First-principles data

At the r2SCAN+rVV10 level, MgAg₂Sc (space group No. 225) shows a calculated band gap of 0.00 eV.
According to LDA, In2Al2SbAsP2 (space group Pmm2) (1 + 1 superlattice) (remark: doubtful) has a harmonic average of the effective mass of holes over crystal directions of 0.363 m_0.
According to PBE+D3(BJ), a 2D slab of InSbSeTe₂ (two layers, parallel, Te over Te) (remark: doubtful) has an ionization potential (IP) of 5.31 eV.
At the PBE level, face-centered cubic gold shows an electronic density of states near the Fermi level (within about 0.4 eV) of 0.291 states/eV per atom, a Drude plasma energy ħω_p averaged over directions of 8.735 eV and a direction-averaged ρλ of 8.679 10⁻¹⁶ Ω m². Experimentally, it has a plasma energy of 9.1 eV (Drude plasma energy).
At the HSE06@PBE level, a 2D slab of Hf₂N₂IBr (two layers, parallel, I over Br) (remark: doubtful) shows an ionization potential (IP) of 5.82 eV.
According to MACE-MPA-0 (machine-learned potential), CrNi3 (space group Pmmn) (remark: not the ground state) has a polycrystalline shear modulus in the Voigt-Reuss-Hill approximation of 100.8 GPa, an E_Hill of 258.9 GPa, a maximum phonon frequency at Γ (simulation cell) of 267.9 cm-1, a Poisson's ratio (Voigt–Reuss–Hill average) of 0.285, a polycrystalline longitudinal elastic wave velocity vl of 6.272 km s⁻¹ and an isotropic aggregate VS of 3.440 km s⁻¹.
According to MACE-MPA-0 (machine-learned potential), Nb₃TaC₂N₂ (space group No. 25) (2 + 2 superlattice) has a mean atomic volume of 11.1 Å³ per atom.
At the PBE level, Ni₂PtPdCo (space group No. 6) (1 + 1 superlattice) shows a calculated band gap of 0.00 eV.
According to r2SCAN, ordered InP₀.₅Sb₀.₅ (space group No. 160) has a D_calc of 5.234 g/cm³, an avg. NN distance rNN of 2.632 Å, a lattice parameter along the a axis of 4.403 Å, a length of lattice vector c of 21.68 Å and an average distance from P to its 4 nearest neighbors of 2.627 Å.
According to PBEsol, ordered GaP₀.₅As₀.₅ (space group No. 8) has a CBM effective mass of 0.16 m_0.
At the PET-MAD-S 1.6 (machine-learned potential) level, MoTaAs₂ (space group No. 11) shows a bulk elastic modulus of 137 GPa.
At the PBE level, RhCo (space group No. 129) (2 + 2 superlattice) shows a mean atomic volume of 12.6 Å³ per atom.
According to LDA, Sn₄SSeTe₂ (space group No. 6) has a harmonic average of the effective mass of holes over crystal directions of 0.176 m_0.
At the PBE level, TaNbP2 (space group Imm2) shows a ΔEf of -0.98 eV/atom.
According to PBE+D3, cubic antiperovskite Sr₃GeO (space group No. 221) has a mean atomic volume of 26.1 Å³ per atom. As measured, Sr3GeO (Pnma) has a volume of 25.73 Å³/atom (diffraction).
At the PBEsol level, NbTaTiHfN₄ (space group No. 10) (1 + 1 superlattice) shows a ΔEf of -1.57 eV/atom.